Calculated properties

Within DFT-PBEsol, La2O2Se [P-3m1] (remark: doubtful) is found to have a static dielectric constant of 16.0.

rock-salt NaBr [Fm-3m] was studied in DFT-PBE, where its static dielectric constant equals 7.0. In the lab, NaBr (Fm-3m) shows a static permittivity of 6.4 (NaCl type, infrared reflectivity oscillator fit).

Within DFT-PBEsol, InBN2 [R3m] (remark: doubtful) is found to have a static dielectric constant of 31.8.

Within DFT (LDA), MgZnGe<sub>2</sub>O<sub>6</sub> [R3, rhombohedral] is found to have a static dielectric constant of 12.1.

CuAu-ordered InGaP<sub>2</sub> [P-4m2, tetragonal] was studied in DFT-PBE (remark: doubtful), where its static dielectric constant equals 14.6.

Within DFT-PBEsol, rock-salt strontium oxide [Fm-3m, cubic] is found to have a static dielectric constant of 19.2. Measurements on it find a static permittivity of 13.1 (rocksalt).

anatase-type tin dioxide [I4<sub>1</sub>/amd, tetragonal] (-3% biaxial strain parallel to (100)) was studied in DFT-PBEsol, where its static dielectric constant equals 9.6. Measurements on unstrained SnO2 (cassiterite, P42/mnm) find a static permittivity of 13 (natural mineral grains).

Within DFT-PBEsol, cubic barium fluoride [Fm-3m, cubic] is found to have a static dielectric constant of 8.2. As measured, it has a static permittivity of 7.36 (at 300 K, by the method of substitution, on single crystals).

CaZn<sub>2</sub>P<sub>2</sub> [P-3m1, trigonal] (+1.5% biaxial strain parallel to (11-20)) was studied in DFT-PBEsol (remark: doubtful), where its static dielectric constant equals 20.2.

MoSeTe [R3m] (+1.5% shear strain between [1-100] and [0001]) was studied in PBE+D3(BJ), where its static dielectric constant equals 17.9.

zinc-blende AlAs [F-43m] (at 1 GPa) was studied in DFT-PBEsol, where its static dielectric constant equals 11.4. When AlAs (zincblende, F-43m) at ambient pressure is measured, the static permittivity is 10.16.

Within DFT-PBEsol, calcium cyanamide [R-3m, rhombohedral] (-0.5% biaxial strain parallel to (0001)) is found to have a static dielectric constant of 8.0.

Within DFT (r2SCAN), Sc<sub>3</sub>GaAlN<sub>5</sub> [Cm, monoclinic] is found to have a static dielectric constant of 62.4.

wurtzite magnesium oxide was studied in DFT-PBE, where its static dielectric constant equals 6.1. Experimentally, MgO (phase not stated) has a static permittivity of 9.9 (77 K, microwave).

Within DFT-PBEsol, layered lithium niobite (+0.5% biaxial strain parallel to (11-20)) is found to have a static dielectric constant of 14.8.

Within DFT-PBE, CaMgAsBr [Pmm2] (remark: doubtful: differences from other cells or methods may come from unequal k-meshes, smearings or other settings) is found to have a static dielectric constant of 10.8.